Ga5AlAs3Sb3 [Cm] by PBEsol -> calculated widest gap in the density of states around E$_F$ 0.210 eV, calculated E$_{gap}$ (HOMO-LUMO) 0.210 eV
K$_4$AuCl$_3$ [Pm$\bar{3}$m], Te$_\text{Cl}$, 1 in 12 by r2SCAN (remark: doubtful) -> maximum atom-resolved spin moment 0.684 μ_B
YbAu2Si2 [I4/mmm], (100) surface, 10.6 Å film by SG4 -> work function φ 4.3 eV
GeSi$_{11}$ [R3], neutral H$_\text{i}$, 48-atom cell, Si-rich by PET-OMat-S (machine-learned potential) -> E$_f$ 1.3 eV
CdAs$_2$ (cadmium diarsenide) [P4$_1$2$_1$2], (001) slab, 5.1 Å film by HSE06 -> calculated smallest valence-to-conduction band gap at the same k-point 2.098 eV
Sc$_3$HfCu$_2$ [P4/mmm], (110) slab, 9.0 Å film by HSE06 (remark: doubtful: it includes the strain energy of another functional's geometry) -> surface energy γ 1.3 J/m2
BaSc$_2$O$_4$ [I4$_1$/amd], Lu$_\text{Sc}$, 1 in 8 by r²SCAN+rVV10 -> energy of substitution -0.1 eV
6R-tantalum disulfide, Ti$_\text{Ta}$ (site 1 of 2), 1 in 8 by HSE06+D3(BJ) -> energy of substitution -1.1 eV
gahnite (zinc aluminate), Se$_\text{Al}$, 1 in 16 by r2SCAN -> total spin magnetic moment of the cell 1 μ_B, maximum atom-resolved spin moment 0.378 μ_B
TiTa$_2$Se$_4$ [C2/m] by HISS -> electronic DOS in a window of about ±0.2 eV centered on the Fermi energy 0.232 states/eV per atom, spin polarization near E$_F$ 46.46 %, maximum atom-resolved spin moment 1.496 μ_B
Zn$_4$SeTe$_3$ [P$\bar{4}$3m], neutral Zn$_\text{i}$, 32-atom cell by RS-DDH -> calculated widest gap in the density of states around E$_F$ 1.247 eV, calculated E$_{gap}$ (HOMO-LUMO) 0.288 eV
RbKSe$_5$ [Cm], neutral V$_\text{Se}$ (4-fold site), 28-atom cell by vdW-DF-cx -> calculated widest gap in the density of states around E$_F$ 0.660 eV, calculated E$_{gap}$ (HOMO-LUMO) 0.000 eV
Pd2Si [P31m], Cu substituting for Pd (4-fold site), 1 in 18 by r2SCAN -> a 6.463 Å, cell length c 3.479 Å, ⟨d$_{NN}$⟩ (dopant site, 4-fold coordination) 2.438 Å, relative change in mean atomic volume -0.704 %
GaSF [R3m], freestanding sheet, 1 layer by LDA (remark: doubtful) -> E$_{vac}$ − E$_{CBM}$ 3.9 eV
Zr$_2$Co$_2$Al [Immm], (010) slab, 10.4 Å film by LDA -> electronic DOS in a window of about ±0.2 eV centered on the Fermi energy 0.858 states/eV per atom
K$_4$Ta$_3$NbO$_{12}$ [Im$\bar{3}$m], neutral V$_\text{O}$ (next to 1 Nb and 1 Ta), 40-atom cell by HSE06 (remark: doubtful: the moment doesn't fit the electron count, so bands are partly filled on this k-mesh) -> calculated widest gap in the density of states around E$_F$ 2.721 eV, calculated E$_{gap}$ (HOMO-LUMO) 0.000 eV, total spin magnetic moment of the cell 1 μ_B, maximum atom-resolved spin moment 0.229 μ_B
ZrSe$_2$ (zirconium diselenide) [R$\bar{3}$m], freestanding sheet, 2 layers by rVV10 -> E$_{vac}$ − E$_{CBM}$ 5.3 eV; vs lab value: ZrSe2 (P-3m1): electron affinity = 5.02 eV ((001) face, photoemission threshold minus known band gap)
Mg2Pb2SnS5 [R-3m], (11-20) surface, 7.9 Å film by PBEsol -> calculated smallest valence-to-conduction band gap at the same k-point 1.567 eV
KTaO$_3$ (potassium tantalate) [R$\bar{3}$], (10$\bar{1}$1) slab, 13.6 Å film by optB86b-vdW -> calculated band-gap energy 4.2 eV; vs lab value: bulk KTaO3 (Pm-3m): band gap = 3.4 eV
CaGe$_2$O$_5$ [P$\bar{1}$], As$_\text{O}$ (site 1 of 5), 1 in 20 by r2SCAN -> total spin magnetic moment of the cell 1 μ_B, maximum atom-resolved spin moment 0.357 μ_B
γ-TiAl [P4/mmm], Fe substituting for Al, 6.25% Fe by r2SCAN (remark: doubtful: the cells may be in different spin or electronic states, so their differences needn't come from the stated change) -> a 2.808 Å, cell length c 4.018 Å, ⟨d$_{NN}$⟩ (dopant site, 12-fold coordination) 2.743 Å, relative change in mean atomic volume -1.382 %
MgVO$_3$ [Cmcm] by vdW-DF (remark: doubtful: it includes the strain energy of another functional's geometry) -> enthalpy of formation -2.8 eV atom⁻¹
SC16 gallium arsenide, Cd$_\text{Ga}$, 1 in 16 by PET-OMat-S (machine-learned potential) -> energy of substitution 0.5 eV
CeNi2Al3 [P6/mmm], Sr substituting for Ce, 1 in 6 by HSE06 (remark: doubtful: it includes the strain energy of another functional's geometry) -> energy of substitution 1.8 eV
BaSr2FeO5, (010) film, about 12 Å thick (on the ordered crystal's own axes), with Se for the outermost O by r2SCAN (remark: doubtful) -> work function φ 4.3 eV
In$_4$P$_3$Sb [Pmm2], Se$_\text{P}$ (site 1 of 2), 1 in 12 by r2SCAN -> a 4.312 Å, unit-cell parameter b 8.672 Å, cell length c 6.070 Å, ⟨d$_{NN}$⟩ (dopant site, 4-fold coordination) 2.766 Å, relative change in mean atomic volume 1.782 %
Ca3Ag4Al7 [P-1], neutral O interstitial, 28-atom cell, from the pure elements by HSE06 (remark: doubtful: it includes the strain energy of another functional's geometry) -> E$_f$ -3.6 eV
BaCu$_2$GeS$_4$ [P3$_1$21], neutral V$_\text{S}$ (site 2 of 2), 24-atom cell by DD-RSH-CAM -> calculated widest gap in the density of states around E$_F$ 2.929 eV, calculated E$_{gap}$ (HOMO-LUMO) 2.929 eV; vs lab value: undoped BaCu2GeS4 (P3121): band gap = 2.49 eV (UV-vis diffuse reflectance)
HfRhNiSn [F$\bar{4}$3m], neutral Ni$_\text{Sn}$, 32-atom cell by HISS -> electronic DOS in a window of about ±0.4 eV centered on the Fermi energy 0.436 states/eV per atom
Mg$_3$Au$_2$Zn$_4$ [C2/m], Hg$_\text{Zn}$ (next to 2 Au, 6 Mg and 2 Zn), 1 in 16 by r2SCAN -> a 12.86 Å, unit-cell parameter b 4.264 Å, cell length c 6.206 Å, ⟨d$_{NN}$⟩ (dopant site, 10-fold coordination) 2.914 Å, relative change in mean atomic volume 1.274 %
Zr$_3$O [R$\bar{3}$c], (10$\bar{1}$0) slab, 6.5 Å film by optPBE-vdW -> electronic DOS in a window of about ±0.2 eV centered on the Fermi energy 0.779 states/eV per atom
Ti$_6$MoCu [I4/mmm] by LDA (remark: doubtful: it includes the strain energy of another functional's geometry) -> enthalpy of formation 0.0 eV atom⁻¹